DFT results

## Li6S2Se (I4/mmm)
mTASK results
remark: doubtful
electron effective mass: 0.39 m_0

## SrAl2C2 (P-3m1, trigonal)
GGA-PBEsol results
remark: without LO-TO splitting
highest optical phonon frequency at Γ: 559 cm-1

## Ti2NbCu3 (P-6m2, hexagonal)
vdW-DF3-opt1 results
mean density of states in a window of roughly ±0.2 eV centred on E_F: 1.037 states/eV per atom

## ordered Hg0.25Zn0.75Se (P-43m, cubic), using the HgZn3S4 cell parameters
PET-OMAD-S (machine-learned potential) results
wavenumber of the lowest-lying optical phonon at the Brillouin zone centre (negative if imaginary): -26.08 cm-1

## Sr4GeS5 (I4)
optB88-vdW results
remark: doubtful
electron effective mass: 0.44 m_0

## ZrCuSiAs-type LaZnAsO
HSE results
calculated minimum direct band gap: 1.353 eV
measured: band gap = 1.5 eV (tetragonal ZrCuSiAs-type, quoted from earlier work)

## Al3GaP2As2 (Amm2), +0.8% uniaxial strain along [100]
r²SCAN+D3(BJ) results
strain energy E_s: 0.552 meV per atom
applied uniaxial stress (σ > 0 for tension): 1.030 GPa

## SrAs2Se3S (P1, triclinic)
MS-PBEl results
harmonic mean of the directional hole effective masses: 1.349 m_0
energy of mixing ΔE_mix (reference states: SrAs2S4 and SrAs2Se4, both in space group P1): -10.16 meV per atom

## Sr2RuGaO6 (Fm-3m, cubic)
SevenNet-0 (machine-learned potential) results
remark: not the ground state
wavenumber of the lowest-lying optical phonon at the Brillouin zone centre (negative if imaginary): -147.8 cm-1

## La4Ag3Zn (P4/mmm), at 2 GPa
revTPSS results
mean density of states in a window of roughly ±0.2 eV centred on E_F: 1.063 states/eV per atom

## ZrCo2Al (I4/mmm, tetragonal)
HISS results
mean density of states in a window of roughly ±0.4 eV centred on E_F: 0.338 states/eV per atom
spin polarization P close to the Fermi level: -28.01 %
largest on-site spin moment: 1.829 μ_B

## Cd2SnO4 (Pbam, orthorhombic), uniaxial strain ∥ [001]: +0.75%
r²SCAN results
atomic volume: 13 Å3/atom
measured: unstrained Cd2SnO4 (Pbam): volume = 12.51 Å³/atom (diffraction)

## Cd2Fe3Si (R-3m, rhombohedral), +2.4% isotropic strain within the (0001) plane
HSE results
atomic volume: 16 Å3/atom

## Li2MgGa (Fm-3m)
GGA-PBEsol results
electrical resistivity at 300 K: 11 uOhm cm

## Mg3V2O8 (Cmce, orthorhombic), uniaxial strain ∥ [001]: +3.6%
PBE0 results
calculated minimum direct band gap: 5.745 eV
measured: unstrained Mg3V2O8 (Cmce): optical gap = 3.85 eV (fundamental absorption boundary, optical absorption)

## SnSeTe (P-3m1, trigonal)
rVV10 results
atomic volume: 29 Å3/atom

## Ge3Si7 (Imm2), -0.5% uniaxial strain along [010]
HSE results
remark: without LO-TO splitting
highest optical phonon frequency at Γ: 513 cm-1
measured: Ge3Si7 (alloy, Fd-3m): highest zone-centre phonon = 499 cm⁻¹ (film, Raman)

## ordered Mg0.2Hg0.8S0.2Te0.8 (Imm2, orthorhombic)
HSE results
calculated minimum direct band gap: 0.310 eV
harmonic mean of the directional hole effective masses: 0.088 m_0

## CsBrF2 (R-3m, rhombohedral)
GGA-PBEsol results
electron effective mass: 1.21 m_0

## Nb3CuAu2Zn6 (Cmmm, orthorhombic), -3.6% axial strain along [010] at fixed cross-section
r²SCAN results
mean density of states in a window of roughly ±0.4 eV centred on E_F: 0.372 states/eV per atom
applied uniaxial stress (σ > 0 for tension): -7.467 GPa

## MgBeH2F2 (C2)
r²SCAN results
total (electronic + ionic) dielectric constant: 4

## BaSr2Ca3Si2Cl4 (C2)
r²SCAN results
D_calc: 2.914 g/cm^3
avg. NN distance r_NN: 2.968 Å
unit-cell edge length a: 7.574 Å
unit-cell edge length b: 13.18 Å
c lattice constant: 7.564 Å
β angle of the conventional unit cell: 107.9 °

## NaBiHf2O6 (Imm2, orthorhombic), uniaxial strain ∥ [001]: +1%
r²SCAN results
calculated band gap: 3.5 eV

## Sr3Tl2As4 (C2/m, monoclinic)
GGA-PBEsol results
atomic volume: 28 Å3/atom